Computed values

When U2IrC2 (space group I4/mmm) is calculated with r2SCAN, the volumetric mass density is 15.04 g/cc, the E_compound − E_competing phases is -32 meV/atom, the cohesive energy (E_coh) is 7.12 eV per atom and the density of states at the Fermi energy is 0.67 per eV per atom.
We ran HSEsol on CaSb₂Te₄ (space group R3̄m) and found that its calculated band gap Eg is 0.77 eV.
We ran r2SCAN on BaSn₂Bi (space group Cm) and found that its cell volume per atom is 33.4 Å^3/atom.
When ZnMoN2 (space group P63mc) is calculated with r²SCANh, the calculated band gap Eg is 0.56 eV.
When the (10-11) surface of Sc17B36Te (space group R-3m) is calculated with r2SCAN, the surface energy γ is 2.35 J/m2.
We ran r2SCAN on the Co₃Sn₂(011̄2) surface (space group R3̄m) and found that its surface energy γ is 1.09 J/m2.
When TbPt₂Sn (space group P6₃/mmc) is calculated with r2SCAN, the shear modulus μ is 54 GPa and the modulus of elasticity in tension is 143 GPa.
When 24R-SiC (space group R3m) is calculated with HSE06, the cell volume per atom is 10.3 Å^3/atom. When it is measured, the volume is 10.37 Å³/atom (24-layer polytype, diffraction).
We ran the RPA on the rivals' mixture (on r²SCAN's orbitals) on Sc₆Se₅ (space group C2/m) and found that its energy relative to the competing phase assemblage in the random-phase approximation is 73 meV/atom.
We ran r²SCAN+rVV10 on tetragonal sodium tantalum oxide and found that its volumetric mass density is 7.12 g/cc, its E_compound − E_competing phases is 11 meV/atom and its cohesive energy (E_coh) is 6.51 eV per atom. Measurements on NaTaO3 (perovskite type, Pnma) find a density of 7.119 g/cm³ (X-ray cell volume).
We ran r²SCAN+rVV10 on the TiSCl(0 0 1) surface (space group Pmmn) and found that its surface energy γ is 0.15 J/m2.
We ran HSE06 on HgCd₂₄Be₇O₃₂ (space group Cm) and found that its formation enthalpy is -1.33 eV per atom.
We ran r2SCAN on Dy₄Hg (space group R3̄m) (remark: 4f levels left out) and found that its calculated band gap Eg is 0.00 eV.
When the Pb₂HgO₂I₂(0 0 1) surface (space group C2/m) is calculated with band alignment in G0W0 (on r²SCAN's bands), the ionisation energy of the most stable surface (G₀W₀) is 6.91 eV and the EA (G0W0) is 3.90 eV.
When Sr2MnHfO6 (space group I4/m) is calculated with r2SCAN, the ΔG_OH* is 1.86 eV, the oxygen evolution overpotential η is 0.63 V, the ΔG_O* − ΔG_OH* is 1.71 eV and the absolute difference between 1.6 eV and the free energy change of the OH-to-O step is 0.11 eV.
When the CeAsS(1 0 0) surface (space group Pnma) is calculated with r²SCAN+rVV10, the electron work function is 4.60 eV.
When the zinc-blende gallium(III) arsenide(1 1 0) surface is calculated with band alignment (HSE06, as a correction to r²SCAN+rVV10), the HER driving force of conduction-band electrons at pH 7 from HSE06 is 0.36 eV, the VBM offset below the O₂/H₂O redox level at pH 7 (HSE06) is 0.01 eV and the lesser of the H₂ and O₂ evolution margins in neutral water at the lowest-energy facet with the HSE06 hybrid functional is 0.01 eV.
We ran r2SCAN on the V₂Cr₂C₃(1 0 1) surface (space group C2/m) and found that its surface energy γ is 1.95 J/m2.
We ran HSE06 on calcite-type AlBO3 (space group R-3c) and found that its calculated band gap Eg is 7.95 eV.
When TiTa₅C₆ (space group C2/m) is calculated with r2SCAN, the volumetric mass density is 12.94 g/cc, the E_compound − E_competing phases is 1 meV/atom, the cohesive energy (E_coh) is 8.25 eV per atom and the density of states at the Fermi energy is 0.29 per eV per atom.
When V₂RuGe (space group F4̄3m) is calculated with r2SCAN, the net magnetization is 0.48 μ_B/atom.
When ZrIr2Zn (space group Fm-3m) is calculated with r2SCAN, the net magnetization is 0.00 μ_B/atom.
We ran r2SCAN on the (11-20) surface of LuAlO3 (space group P63cm) and found that its surface energy γ is 1.03 J/m2.
When the (100) surface of Bi3Ta12O32(AsO4) (space group Cm) is calculated with r2SCAN, the surface energy γ is 0.91 J/m2.
We ran r2SCAN on shandite-type Ni₃Sn₂S₂ (space group R3̄m) and found that its cell volume per atom is 16.3 Å^3/atom. In experiments on it, the volume is 16.19 Å³/atom (diffraction).
We ran the study of adsorption in HSE06+D4 (starting from r²SCAN's structures) on the BaGd₂ZnO₅(0 1 1) surface (space group Pnma) and found that its E_ads of OH (HSE06+D4) is 0.47 eV.
We ran r2SCAN on ZrMnIr (space group Imma) and found that its maximum local magnetic moment is 3.18 μ_B, its Js is 0.00 T, its Fermi-level spin polarization magnitude is 0.00 % and its lowest energy among non-FM spin configurations, referenced to FM is -75 meV per magnetic atom.
We ran r2SCAN on Y₈N (space group P3̄m1) (treated as non-magnetic) and found that its formation enthalpy is -0.33 eV per atom.
When the CuAl2-type AgIn₂(1 1 0) surface (slab: large) is calculated with RPBE (remark: relaxed again to a volume 9% larger than its try's), the DFT-RPBE OH adsorption energy is 0.03 eV.
We ran r2SCAN on a neutral Mn vacancy in Mn3Pt7 (space group C2/m) and found that its total magnetic moment change ΔM upon vacancy formation is 4.46 μ_B.
We ran rev-vdW-DF2 on ZrSnTe₄ (space group Cmc2₁) and found that its calculated band gap Eg is 0.07 eV.
We ran r²SCAN+rVV10, with faces that a learned potential relaxed and DFT didn't on K₃InSb₂ (space group Ibam) and found that its formation energy of a 5 nm nanoparticle from MLIP-relaxed slabs (no DFT relaxation) is -0.470 eV per atom.